| Crystal | Symmetry | Case | Method | Remark | Calculated band gap [eV] | experiment |
|---|---|---|---|---|---|---|
| ordered Ge$_{0.375}$Si$_{0.625}$ | P3m1, no. 156 | - | PBE0 | doubtful: the step to a band edge, which was taken from another method's bands, may not hold here | 1.52 | - |
| SrPd2Sb2 | I4/mmm | on the lattice of SrPd2Ge2 | DFT-PBE | - | 0.00 | unstrained SrPd2Sb2 (ThCr2Si2 type, I4/mmm): band gap 0 eV (a metal, no gap) |
| ZrPtSi | Pnma, no. 62 | +3% biaxial strain parallel to (001), zero out-of-plane strain | DFT-PBEsol | - | 0.00 | - |
| VPt2Se4Te2 | P-3m1 | - | vdW-DF-cx | - | 0.00 | - |
| ordered TiNI$_{0.5}$Br$_{0.5}$ | Pmm2, no. 25 | - | DFT-r2SCAN | doubtful: so small a gap may close between the k-points | 0.09 | - |
| RuGeO$_{4}$ | Cmmm, no. 65 | - | LAK | - | 0.00 | - |
| BAlPSb | P3m1, no. 156 | - | DFT-HSE06 | - | 1.31 | - |
| ferroelectric LiTaO3 | R3c | -1.5% uniaxial strain along [11-20] | HSE06@PBE | - | 5.62 | unstrained LiTaO3 (R3c): band gap 4.53 eV (powder, diffuse reflectance) |
| BiSbTe$_{3}$ | Cm, no. 8 | - | DFT (LDA) | doubtful: the gap is so narrow that the bands may be crossed or inverted | 0.08 | - |
| PbTiO$_{3}$ | R3m, no. 160 | - | DFT-PBE | - | 2.39 | - |
| SnHfO$_{4}$ | Cmmm, no. 65 | with the lattice vectors of SnGeO$_{4}$ | rSCAN | - | 4.07 | - |
| MnS | R$\bar{3}$m, no. 166 | under biaxial strain of -3.6% in the (0001) plane | DFT-r2SCAN | - | 1.03 | - |
| Al3Se2S | - | sheet | r²SCAN+D3(BJ) | - | 2.30 | - |
| SnSSe | - | sheet | rSCAN | - | 1.34 | - |
| WPI | P-6m2 | at 1 GPa | DFT (LDA) | - | 0.00 | - |
| α-Al$_{2}$S$_{3}$ | - | under biaxial strain of +2% in the (0001) plane | HSE06@PBE | - | 4.14 | unstrained Al2S3 (P61): band gap 4.1 eV |
| TaW | Cmmm, no. 65 | uniaxially strained by -0.75% along [001] | DFT-PBEsol | - | 0.00 | - |
| α-MoO3 | Pnma | - | DFT (LDA) | - | 1.28 | band gap 2.9 eV (direct) |
| wurtzite GaAs | - | - | HSE06@PBE | - | 1.29 | GaAs (F-43m): band gap 1.42 eV (298 K, direct) |
| AuNi$_{3}$In$_{2}$ | P$\bar{6}$m2, no. 187 | - | RPBE | - | 0.00 | - |
| MgO | Fm-3m | - | GW (G0W0@PBE) | - | 7.20 | band gap 7.6 eV |
| ZrMoP | P$\bar{6}$2m, no. 189 | under biaxial strain of +1.6% in the (0001) plane | optB88-vdW | - | 0.00 | - |
| ordered Zr$_{0.5}$Ti$_{0.5}$Si$_{2}$ | Pmmn, no. 59 | under biaxial strain of +1% in the (010) plane | DFT-r2SCAN | - | 0.00 | - |
| cubic perovskite CaTiO$_{3}$ | - | - | DFT-HSE06 | - | 3.36 | CaTiO3 (Pnma): band gap 3.4 eV (single crystal) |